Computed values

Compound, Symmetry, System, Method, Remark, Atomic volume [Å^3/atom], expt.
black P, "Cmce, No. 64", -, optB88-vdW, -, 20.0, "volume 19.03 Å³/atom (293 K, diffraction)"
CdRh₃, "P6₃/mmc, No. 194", -, DFT-LDA, -, 14.4, -
K2TeBr4I2, I4/m, -, DFT (PBEsol), -, 35.6, -
Ag₃Ge, "Pm3̄m, No. 221", -, r2SCAN meta-GGA, -, 17.3, -
ZrHfPbCaO₆, "Cm, No. 8", -, MS-B86bl, -, 13.7, -
RuFrCl₂F₄, "P1̄, No. 2", -, r2SCAN meta-GGA, not the ground state, 22.5, -
RhAgCaH₆, "F4̄3m, No. 216", -1.5% uniaxial strain along [001], r2SCAN meta-GGA, -, 9.5, -
Mg2AgGaTe4, I-42m, +1.5% uniaxial strain along [001], HSE06 hybrid DFT, -, 32.5, -
ZnBeGe₂As₄, "I4̄, No. 82", -1% uniaxial strain along [110], WC, -, 20.9, -
Co₃ScB₂, "P6/mmm, No. 191", -, DFT (PBEsol), -, 9.9, volume 10.23 Å³/atom (diffraction)
CsCdAs, P4/nmm, -, r2SCAN meta-GGA, -, 32.0, -
Al2NP, P3m1, at 3 GPa, r2SCAN meta-GGA, -, 14.6, -
Pt₃TiS₆Se₂, "P3m1, No. 156", -, HSE06+D3(BJ), -, 18.2, -
GeSi₃, "P2/m, No. 10", -, DFT-LDA, -, 20.1, -
Ti₂CO, "R3m, No. 160", -, LDA+U, -, 10.1, -
GaMo₂C MAX phase, "P6₃/mmc, No. 194", -, r2SCAN+rVV10, -, 13.1, -
perovskite TaKO₃, -, -1% uniaxial strain along [111], PET-OMAD-S (machine-learned potential), -, 12.6, "unstrained TaKO3 (Pm-3m): volume 12.69 Å³/atom (298 K, diffraction)"
ZrSe₂, "Pbca, No. 61", -, HSE06 hybrid DFT, -, 22.9, -
Hf₃Si₂, "P4/mbm, No. 127", -3% biaxial strain in the (110) plane, r2SCAN meta-GGA, -, 17.2, -
YHTeSe, "Pm, No. 6", -, rev-vdW-DF2, -, 26.9, -
Al4AsSb3, I-42m, -, CAM-B3LYP+SOC, -, 27.5, -
Y₃As₂Bi, "P3̄m1, No. 164", -, OFR2, -, 26.0, -
ZnLiPt, "I4mm, No. 107", -, DFT (PBEsol), -, 13.0, -
K2ThSnSe4, P2/m, -, PET-MAD-S 1.6+D3(BJ) (machine-learned potential), -, 30.6, -
Fe4Si3Ge, Im-3m, -, vdW-DF2, -, 11.6, -
Al₂InP₃, "P3m1, No. 156", -, PET-OMAD-S (machine-learned potential), -, 22.0, -
ZnCdMg₂Te₄, "P4̄2m, No. 111", -, DFT (PBEsol), -, 32.2, -
AlLiS₂, "P3m1, No. 156", -, HSE06 hybrid DFT, -, 17.1, -
BaAuNaTeSe, "P2, No. 3", -, PET-OMat-S (machine-learned potential), -, 34.0, -
Ta₂Se₃, "P2₁/m, No. 11", +2.4% biaxial strain in the (100) plane, MACE-MPA-0 (machine-learned potential), -, 21.2, -
ZrPd5Ga, P4/mmm, -, r2SCAN meta-GGA, -, 16.1, -
Zr₂HfC, "Cmmm, No. 65", -, r2SCAN meta-GGA, -, 18.7, -